Calculated properties

Calculations on a Se(Te) center in SnPbTe₂ (#166) (1-in-14 replacement) with r²SCANh yield a theoretical largest energy gap near the Fermi level of 0.897 eV and a theoretical HOMO-LUMO energy gap ΔEHL of 0.897 eV. With r²SCAN, we obtain for a Hf(Ge) center (site 2 of 2) in ZrGe₃O₈ (#71) (1-in-6 replacement) (remark: doubtful) a substitution energy E_sub of -5.80 eV. With r²SCAN+rVV10, we obtain for a 2D sheet of rhombohedral WS₂ (3-layer-thick film) a theoretical direct gap Eg,dir of 1.889 eV. Experimentally, bulk WS2 (3R, R3m) has a smallest direct gap of 2.06 eV (77 K, A exciton transition energy, exciton binding not added). With LDA, we obtain for the (110) surface of rock-salt TiN (Fm-3m) (10.5 Å film) (remark: doubtful: it includes the strain energy of another functional's geometry) an E_surf of 3.19 J m⁻². With GGA-PBEsol, we obtain for the (100) surface of W2Mo3 (C2/m) (19.2 Å film) an average nearest-neighbor distance of 2.644 Å, a film thickness t from the outermost nuclear positions of 17.60 Å and a minimum nearest-neighbour distance of 2.504 Å. Calculations on a Nb(W) center in 2H-WSe₂ (1-in-8 replacement) with MACE-MPA-0+D3(BJ) (machine-learned potential) yield a substitution energy E_sub of -0.90 eV. With r²SCAN, we obtain for Mo₆IrPt (#200) a density of states within about 0.4 eV of the Fermi energy of 1.039 states/eV per atom. With PBE+D3(BJ), we obtain for an I(S) center in Mo₂SSe₃ (#156) (1-in-4 replacement) a substitution energy E_sub of 1.71 eV. With r²SCAN, we obtain for Ge substituting for Sc in InScGa2O6 (R3) (1 in 4) an a-axis length of 5.190 Å, a lattice constant c of 13.97 Å, a mean dopant–neighbour distance over the 6 closest atoms of 1.992 Å and an atomic volume change ΔΩ/Ω0 of -0.182 %. With HSE06@PBE, we obtain for a neutral Ga vacancy in CsGaS2-mC16 (C2/c) (32-atom cell) (remark: doubtful) a total spin moment per cell of 0.999 μB. With HSE06@PBE, we obtain for Li₂TaNbO₆(112̄0) (#148) (5.2 Å thick film) (remark: doubtful: the cells may differ in a second way, such as a distortion that only some of them made, so their differences needn't come from the stated change) a theoretical direct gap Eg,dir of 5.568 eV. With LDA, we obtain for SnPbGe₂(100) (#31) (6.6 Å thick film) a density of states within about 0.2 eV of the Fermi energy of 0.389 states/eV per atom. With GGA-PBEsol, we obtain for Hf₂TiNbO₈ (#119) (remark: doubtful: it includes the strain energy of another functional's geometry) a mixing energy relative to HfNbO₄ and HfTiO₄ in the I41/amd structure of -20.04 meV/atom. Calculations on the (0001) surface of In3Sr (P63/mmc) (7.5 Å film) with WC (remark: doubtful: it includes the strain energy of another functional's geometry) yield an E_surf of 0.58 J m⁻². With r²SCAN, we obtain for AlGa4AsSb4 (Cm) a volume of 27.7 Å³ per atom. Calculations on rock-salt InTe(110) (20.0 Å thick film) with RPBE yield a density of states within about 0.2 eV of the Fermi energy of 0.522 states/eV per atom. Calculations on MgCd₂O₃(112̄0) (#156) (5.1 Å thick film) with RPBE yield an ionization energy of 5.33 eV. Calculations on CdHgTe₂ (#8) with GGA-PBEsol yield a formation energy per atom of -0.26 eV/atom. Calculations on a neutral In(S) center in InGa₃Se₃S (#156) (32 atoms per supercell) with PBE+D3(BJ) (remark: doubtful: the moment doesn't fit the electron count, so bands are partly filled on this k-mesh) yield a theoretical largest energy gap near the Fermi level of 0.222 eV and a theoretical HOMO-LUMO energy gap ΔEHL of 0.000 eV. With GGA-PBE, we obtain for Se₈Cl (#5) (long dopant–dopant distance) (remark: doubtful) a pair interaction energy E_int (negative values indicate attraction) of -0.751 eV. With GGA-PBE, we obtain for a 2D sheet of NbWTe₃S (remark: doubtful) a density of states within about 0.4 eV of the Fermi energy of 0.532 states/eV per atom. With GGA-PBEsol, we obtain for YTaO₄ (#13) (remark: doubtful: it includes the strain energy of another functional's geometry) a formation energy per atom of -3.45 eV/atom. When it is measured, the formation enthalpy is -2067 kJ/mol (M' monoclinic, powder, 298 K, oxide melt solution calorimetry with literature oxide enthalpies). With GFN1-xTB (tight binding), we obtain for a Br(Cl) center in SC16 CuCl (1-in-16 replacement) a theoretical largest energy gap near the Fermi level of 0.756 eV and a theoretical HOMO-LUMO energy gap ΔEHL of 0.756 eV. As measured, undoped CuCl (F-43m) has a band gap of 3.4 eV. With r²SCAN, we obtain for the (100) surface of chalcostibite CuSbS2 (Pnma) (9.0 Å film) an ionization energy of 5.10 eV. In experiments on CuSbS2 (Pnma), the ionisation energy is 4.98 eV (thermally treated, after in vacuo surface cleaning, residual Na and oxide, XPS).